DFT results

Calculations on Mg<sub>4</sub>As<sub>2</sub>Te (space group P4/mmm, tetragonal) with PBE+D4 yield an electronic DOS in a window of about ±0.2 eV centered on the Fermi energy of 0.434 states/eV per atom.

With optB88-vdW, we obtain for TiMoN2 (space group P-6m2) (-1% biaxial strain in the (10-10) plane) an electronic DOS in a window of about ±0.2 eV centered on the Fermi energy of 0.358 states/eV per atom and an avg. Fermi velocity v<sub>F</sub> of 2.111 10⁵ m/s.

Calculations on SnSeTe (space group P-3m1, trigonal) with PBE+rVV10L yield a formation energy from the elements of -0.14 eV/atom.

Calculations on BaSi<sub>2</sub> (space group R-3m, rhombohedral) with DFT-LDA yield an atomic volume of 25.2 Å³/atom. In experiments on BaSi2 (P-3m1), the volume is 25.20 Å³/atom (diffraction).

Calculations on CaSnHf<sub>2</sub>O<sub>6</sub> (space group P4/mmm, tetragonal) (at the lattice parameters of PbSnHf<sub>2</sub>O<sub>6</sub>) with HSE06@PBE yield a calculated band gap E<sub>g</sub> of 4.01 eV.

With GGA-PBEsol, we obtain for VSi (space group Amm2, orthorhombic) (-0.5% uniaxial deformation along [001]) a calculated band gap E<sub>g</sub> of 0.00 eV.

With PET-OMat-S (machine-learned potential), we obtain for BaCaMn2O6 (space group P4/mmm) (+1% biaxial strain in the (001) plane) (remark: not the ground state) an atomic volume of 12.1 Å³/atom.

Calculations on Ba<sub>2</sub>SnZrO<sub>6</sub> (space group P4/mmm, tetragonal) with vdW-DF (remark: doubtful) yield a hole conductivity effective mass (directional harmonic mean) of 1.196 m_e.

Calculations on MnCoOS (space group Cm, monoclinic) (+2% uniaxial deformation along [010]) with GGA-PBE yield a maximum local spin moment of 4.085 μ_B, a strain energy E<sub>s</sub> of 1.566 meV/atom and a stress along the uniaxial loading direction (positive for tension) of 1.889 GPa.

Calculations on cubic GeSe with GGA-PBE yield an atomic volume of 22.6 Å³/atom. Measurements on GeSe (Pnma) find a volume of 22.91 Å³/atom (diffraction).

Calculations on a 2D slab of MoSe<sub>2</sub> with HSE06@PBE yield a valence band maximum below the vacuum level of 5.39 eV.

Calculations on zinc-blende CdS (space group F-43m) with GGA-PBE yield a ν (Hill average) of 0.355, a polycrystalline longitudinal sound velocity of 4.093 km s⁻¹, a transverse sound velocity v<sub>t</sub> of the polycrystalline aggregate of 1.943 km s⁻¹ and an elastic Debye temperature θ<sub>D</sub> of 219.4 K. Experimentally, CdS (P63mc) has a longitudinal speed of sound of 4.25 km/s (single crystal, low temperature, resonant Brillouin scattering). Experimentally, CdS (hexagonal, P63mc) has a Poisson's ratio of 0.38 (polycrystal, 293 K). Experimentally, CdS (hexagonal, point group 6mm, P63mc) has a transverse speed of sound of 1800 m/s, or 1.8 km/s (single crystal, shear mode). Experimentally, CdS (wurtzite, P63mc) has a Debye temperature of 219.32 K (from elastic constants).

With GGA-PBE, we obtain for YScB<sub>2</sub>O<sub>6</sub> (space group R-3, rhombohedral) ((0001) plane strained biaxially by +2%) an atomic volume of 11.3 Å³/atom.

With GGA-PBEsol, we obtain for PbHg<sub>2</sub>SeTe<sub>2</sub> (space group Imm2, orthorhombic) a formation energy from the elements of -0.14 eV/atom.

Calculations on ordered Cd<sub>0.5</sub>Zn<sub>0.5</sub>WO<sub>4</sub> (space group P2, monoclinic) with GGA-PBEsol (remark: without LO-TO splitting) yield a top zone-centre optical mode of 876 cm^-1.

With MACE-MPA-0 (machine-learned potential), we obtain for SrMgTe<sub>2</sub> (space group P4/mmm, tetragonal) a frequency of the lowest Γ-point optical mode (negative values denote imaginary frequencies) of -87.14 cm^-1.

Calculations on ordered Hf<sub>0.75</sub>Zr<sub>0.25</sub>S<sub>1.25</sub>Se<sub>0.75</sub> (space group Cm, monoclinic) with PET-OMat-S+D3(BJ) (machine-learned potential) (remark: without LO-TO splitting) yield a top zone-centre optical mode of 325 cm^-1.

With MACE-MPA-0 (machine-learned potential), we obtain for rock-salt ZrN (space group Fm-3m) (+3% biaxial strain in the (001) plane) a frequency of the lowest Γ-point optical mode (negative values denote imaginary frequencies) of 355.0 cm^-1.

Calculations on RbKAs2F12 (space group P-1) with AM05 yield an average electron effective mass of 0.93 m_e.

Calculations on NiAs-type NiBi (space group P6<sub>3</sub>/mmc, hexagonal) (+2% uniaxial deformation along [0001]) with DFT-LDA yield an atomic volume of 18.5 Å³/atom.

With MACE-MPA-0 (machine-learned potential), we obtain for marcasite-type FeP<sub>2</sub> ((001) plane strained biaxially by +4.5%) a strain energy E<sub>s</sub> of 63.83 meV/atom and a mean in-plane stress (negative in compression) of 16.76 GPa.

Calculations on ordered CuGa<sub>0.5</sub>Al<sub>0.5</sub>O<sub>2</sub> (space group P-3m1, trigonal) with SevenNet-0 (machine-learned potential) yield an atomic volume of 10.8 Å³/atom.

Calculations on a 2D slab of ordered AlSe<sub>0.5</sub>S<sub>0.5</sub> (at the lattice parameters of Ga<sub>2</sub>SeS) with WC yield a valence band maximum below the vacuum level of 6.03 eV.

With HSE06@PBE, we obtain for GeSn<sub>2</sub>N<sub>4</sub> (space group P2<sub>1</sub>/m, monoclinic) a calculated band gap E<sub>g</sub> of 1.56 eV.

Calculations on wurtzite ZnS (space group P6<sub>3</sub>mc, hexagonal) (initialized in the wurtzite phase) with PBEsol+U (remark: doubtful: it includes the strain energy of another functional's geometry) yield a relative energy E<sub>rel</sub> (reference: R3m structure) of 1.44 meV/atom.

With PBE+D3(BJ), we obtain for GaSbBr (space group P-3m1, trigonal) a formation energy from the elements of -0.18 eV/atom.

Calculations on NbMo (space group Imma, orthorhombic) with DFT-LDA yield a calculated band gap E<sub>g</sub> of 0.00 eV.

With DFT-LDA, we obtain for LaIn<sub>2</sub>Bi<sub>2</sub>As (space group P-6m2, hexagonal) (P = 1 GPa) an atomic volume of 36.3 Å³/atom.

Calculations on CdSnMgO3 (space group P4mm) with PBE+D3(BJ) yield an atomic volume of 14.1 Å³/atom.

With GGA-PBE, we obtain for CrTa<sub>3</sub>N<sub>4</sub> (space group R-3m, rhombohedral) a spin polarisation in the vicinity of the Fermi level of 2.09 % and a maximum local spin moment of 2.290 μ_B.

Calculations on HfZrCN (space group P4/mmm, tetragonal) with GGA-PBEsol yield a lattice parameter along the a axis of 3.244 Å, a c-axis lattice parameter of 4.578 Å, a density ρ of 10.19 g/cm3, a mean NN distance of 2.289 Å, a minimum first-shell coordination distance d<sub>min</sub> of Hf of 2.289 Å and a longest Hf–X distance (X = first-shell neighbor) of 2.294 Å.

With DFT-LDA, we obtain for PtCuAl4 (space group I422) a calculated band gap E<sub>g</sub> of 0.00 eV.